DFT (PBE) predicts that rhombohedral tin dioxide (SnO2) (R32) has a density ρ of 3.105 g cm⁻³, a mean NN distance of 1.960 angstrom, an a of 9.490 angstrom, a lattice constant c of 9.300 angstrom and an average Sn-site bond length (4 nearest neighbors) of 1.963 angstrom. Experiment gives SnO2 (cassiterite, P42/mnm) a density of 6.8 g/cm³ (natural mineral, specific gravity).
rVV10 gives trigonal ordered BiTe0.5Se0.5 (P3m1) a density ρ of 7.715 g cm⁻³, a mean NN distance of 3.083 angstrom, an a of 4.410 angstrom, a lattice constant c of 23.94 angstrom and an average first-shell bond length around the Bi site of 3.105 angstrom.
DFT (PBEsol) predicts that AuScSe2 (P3m1) has a density ρ of 6.756 g cm⁻³, a mean NN distance of 2.590 angstrom, an a of 4.276 angstrom, a lattice constant c of 6.207 angstrom and an average Sc-site bond length (4 nearest neighbors) of 2.624 angstrom.
DFT (PBE) predicts that rhombohedral SnAl2MgO6 (R32) has a density ρ of 4.939 g cm⁻³, a mean NN distance of 1.928 angstrom, an a of 5.143 angstrom, a lattice constant c of 12.90 angstrom and an average Sn-site bond length (3 nearest neighbors) of 1.995 angstrom.
DFT-LDA predicts that cubic potassium hexachlorotitanate (K2TiCl6) (Fm-3m) has a density ρ of 2.692 g cm⁻³, a mean NN distance of 2.540 angstrom, an a of 9.419 angstrom and an average Ti-site bond length (6 nearest neighbors) of 2.314 angstrom. Measurements on K2TiCl6 (Fm-3m) find a density of 2.4 g/cm³ (298 K) and a = 9.78 Å (cubic).
DFT (r2SCAN) gives orthorhombic cadmium silicon arsenide (CdSiAs2) (Aem2) a density ρ of 4.974 g cm⁻³, a mean NN distance of 2.405 angstrom, an a of 8.339 angstrom, a unit cell dimension b of 8.221 angstrom, a lattice constant c of 11.31 angstrom and an average Si-site bond length (4 nearest neighbors) of 2.388 angstrom. Measurements on CdSiAs2 (chalcopyrite, I-42d) find a density of 5.12 g/cm³ (298 K, X-ray).
DFT (r2SCAN) predicts that rock-salt strontium sulfide has a density ρ of 3.596 g cm⁻³, a mean NN distance of 3.023 angstrom, an a of 6.047 angstrom and an average S-site bond length (6 nearest neighbors) of 3.023 angstrom. Measurements on it find a density of 3.643 g/cm³ and a = 6.02 Å (298 K).
DFT (PBE) predicts that orthorhombic Sn3TiO8 (C222) has a density ρ of 5.392 g cm⁻³, a mean NN distance of 2.022 angstrom, an a of 5.615 angstrom, a unit cell dimension b of 10.39 angstrom, a lattice constant c of 5.619 angstrom and an average Sn-site bond length (6 nearest neighbors) of 2.086 angstrom.
DFT (PBE) predicts that AlInO3 (P63/mmc) has a density ρ of 5.603 g cm⁻³, a mean NN distance of 1.958 angstrom, an a of 3.286 angstrom, a lattice constant c of 12.03 angstrom and an average Al-site bond length (5 nearest neighbors) of 1.898 angstrom.
DFT (PBE) gives rhombohedral ordered Hf0.6Zr0.4N (R-3m) a density ρ of 11.03 g cm⁻³, a mean NN distance of 2.260 angstrom, an a of 3.222 angstrom, a lattice constant c of 39.58 angstrom and an average Hf-site bond length (6 nearest neighbors) of 2.256 angstrom.
DFT (PBEsol) predicts that beta′-CuZn has a density ρ of 8.657 g cm⁻³, a mean NN distance of 2.523 angstrom, an a of 2.913 angstrom and an average Zn-site bond length (8 nearest neighbors) of 2.523 angstrom. In the lab, it shows a density of 8.32 g/cm³ (zhanghengite, calculated from X-ray cell) and a = 2.95 Å (β' (β-brass), CsCl type, 298 K).
PBE+D3(BJ) predicts that cinnabar-type mercury selenide (P3221) has a density ρ of 9.033 g cm⁻³, a mean NN distance of 2.571 angstrom, an a of 4.265 angstrom, a lattice constant c of 9.788 angstrom and an average Se-site bond length (2 nearest neighbors) of 2.571 angstrom. When HgSe (F-43m) is measured, the density is 8.25 g/cm³ (300 K).
DFT-LDA gives rock-salt lead selenide (Fm-3m) a density ρ of 8.626 g cm⁻³, a mean NN distance of 3.020 angstrom, an a of 6.040 angstrom and an average Se-site bond length (6 nearest neighbors) of 3.020 angstrom. In the lab, it shows a density of 8.1 g/cm³ (clausthalite, 288 K) and a = 6.125 Å (cubic).
DFT (PBEsol) gives MoWNi (P3m1) a density ρ of 13.29 g cm⁻³, a mean NN distance of 2.634 angstrom, an a of 2.695 angstrom, a lattice constant c of 6.720 angstrom and an average W-site bond length (12 nearest neighbors) of 2.736 angstrom.
DFT (PBE) gives orthorhombic ordered Au2S0.5Se0.5 (Amm2) a density ρ of 9.629 g cm⁻³, a unit cell dimension b of 4.633 angstrom and an average first-shell bond length around the Au site of 2.764 angstrom.
DFT (PBEsol) gives hexagonal LiAl (P-6m2) a density ρ of 1.769 g cm⁻³, a mean NN distance of 2.821 angstrom, an a of 2.827 angstrom, a lattice constant c of 4.601 angstrom and an average Li-site bond length (12 nearest neighbors) of 2.824 angstrom. In experiments on LiAl (δ, cubic, Fd-3m), the density is 1.725 g/cm³.
DFT (PBEsol) gives Heusler Ru2TiSn (Fm-3m) a density ρ of 10.16 g cm⁻³, a mean NN distance of 2.694 angstrom, an a of 6.222 angstrom and an average Ti-site bond length (8 nearest neighbors) of 2.694 angstrom.
DFT (r2SCAN) gives rhombohedral MgGeSb2 (R-3m) a density ρ of 5.669 g cm⁻³, a mean NN distance of 2.895 angstrom, an a of 3.963 angstrom, a lattice constant c of 21.99 angstrom and an average Sb-site bond length (6 nearest neighbors) of 2.933 angstrom.
DFT (PBEsol) predicts that rhombohedral ordered In0.5Ga0.5AlSe3 (R3) has a density ρ of 5.416 g cm⁻³, a mean NN distance of 2.546 angstrom, an a of 6.549 angstrom, a lattice constant c of 17.64 angstrom and an average Se-site bond length (4 nearest neighbors) of 2.619 angstrom.
DFT (PBEsol) gives orthorhombic NiCo3Fe4 (Cmmm) (-1% equibiaxial strain in (001)) a density ρ of 8.701 g cm⁻³, a mean NN distance of 2.403 angstrom and a distance from iron to the closest atom in its first coordination shell of 2.397 angstrom.
DFT (PBEsol) predicts that hexagonal close-packed silver has a density ρ of 10.76 g cm⁻³, a mean NN distance of 2.849 angstrom, an a of 2.849 angstrom, a lattice constant c of 4.736 angstrom and an average Ag-site bond length (12 nearest neighbors) of 2.866 angstrom. When Ag (P63/mmc) is measured, a = 2.93, c = 4.79 Å (diffraction). When Ag (cubic close-packed, Fm-3m) is measured, the density is 10.5 g/cm³.
DFT (PBE) predicts that tetragonal Pb2MnCa (I4/mmm) (remark: not the ground state) has a density ρ of 7.813 g cm⁻³, a mean NN distance of 3.085 angstrom, an a of 4.632 angstrom, a lattice constant c of 20.18 angstrom and an average Ca-site bond length (12 nearest neighbors) of 3.405 angstrom.
rev-vdW-DF2 predicts that rhombohedral In4C2Sn (R3m) has a density ρ of 6.640 g cm⁻³, a mean NN distance of 2.496 angstrom, an a of 3.576 angstrom, a lattice constant c of 40.79 angstrom and an average first-shell bond length around the In site of 2.390 angstrom.
DFT (PBE) predicts that tetragonal ordered PbZr0.5Hf0.5O3 (P4/mmm) has a density ρ of 8.933 g cm⁻³, a mean NN distance of 2.252 angstrom, an a of 5.897 angstrom, a lattice constant c of 4.170 angstrom and an average Hf-site bond length (6 nearest neighbors) of 2.078 angstrom.